GaAlN2 in P3m1, (11-20) surface, 9.4 Å film by HSE06@PBE -> valence band maximum below the vacuum level 6.72 eV
Pb2SeTe in Pmc21, (110) surface, 15.9 Å film by PBE -> valence band maximum below the vacuum level 4.48 eV
ReCoP in Pnma by vdW-DF-C09 -> DOS within ~0.4 eV of E_F 0.814 states/eV per atom
B1 rubidium fluoride, (001)-oriented surface, 8.6 Å film by PBE -> electron affinity (EA) 0.88 eV
MgGeO3 (magnesium metagermanate) in C2/m, neutral O vacancy (VO) (next to 1 Ge and 2 Mg), 30-atom cell, from the pure elements by MACE-MPA-0 (machine-learned potential) -> energy of formation 3.97 eV
LiCuIn2Te4 in I-4, neutral Li-on-Cu antisite (LiCu), under +2% of biaxial strain in the (001) plane, 32-atom cell, from the pure elements by r²SCAN -> energy of formation -1.70 eV
ZB gallium arsenide, (110)-oriented surface, 16.0 Å film by PBE -> electron affinity (EA) 3.88 eV [measured: electron affinity = 4.07 eV (single crystal, (110) face, photoelectric threshold minus gap)]
wurtzite cadmium sulfide in P63mc by r²SCAN -> calculated width of the largest electronic gap close to E_F 1.618 eV, calculated gap between the highest occupied and lowest unoccupied levels 1.618 eV [measured: band gap = 2.42 eV (bulk)]
face-centered cubic rhodium, (110)-oriented surface, 4.0 Å film by LDA -> DOS within ~0.2 eV of E_F 2.124 states/eV per atom
VSiC2 in P3m1, (11-20)-oriented surface, 7.8 Å film by LDA -> electron work function 4.66 eV
Cd2ZnS2Se in Imm2, (010) surface, 6.2 Å film by HSE06@PBE -> calculated band gap 2.39 eV
Sc3In2N5 in C2/m by SevenNet-0 (machine-learned potential) -> formation enthalpy -1.08 eV per atom
V2SbTeS in P21/m, (010)-oriented surface, 11.6 Å film by PBEsol -> mean distance to the closest neighbouring atom 2.415 Å, film thickness measured between the outermost atomic centers 10.89 Å, minimum interatomic distance 2.217 Å
NbSnS2Se2 in P2/m, N incorporated on the S sublattice (NS), 1 in 8 by optB88-vdW -> substitution energy 1.31 eV
HfZr3S2Se4Te2, freestanding sheet by optB88-vdW -> valence band maximum below the vacuum level 5.31 eV
NiAs-type nickel(II) sulfide, (11-20)-oriented surface, 8.5 Å film by PBEsol -> DOS within ~0.4 eV of E_F 0.761 states/eV per atom
GaS (gallium(II) sulfide) in R-3m, freestanding sheet, 2 layers by PBE+D3(BJ) -> electron affinity (EA) 3.96 eV
LiSbSe2 in Cm, (010)-oriented surface, 8.4 Å film by PBE -> electron affinity (EA) 4.76 eV
WMoS4 in Pmmn, freestanding sheet, 1 layer by PBE0@PBE -> electron affinity (EA) 3.44 eV
LaRu2P2 in I4/mmm, (101) surface, 3.8 Å film by PBEsol -> electron work function 4.49 eV
TiSi (titanium monosilicide) in Cmmm, neutral Si-on-Ti antisite (SiTi), 32-atom cell by LDA -> DOS within ~0.4 eV of E_F 0.633 states/eV per atom
K8Sb5P in Cm by PBE -> volume 39.7 A^3/atom
AlIn2Ga2P3As2 in Cm by PBE -> CBM effective mass 0.06 m_e
M'-yttrium tantalate by PBE -> unit-cell parameter a 5.138 Å, lattice constant b 5.523 Å, unit-cell parameter c 5.326 Å [measured: a = 5.11, c = 5.292 Å (XRD, on the paper's own axes)]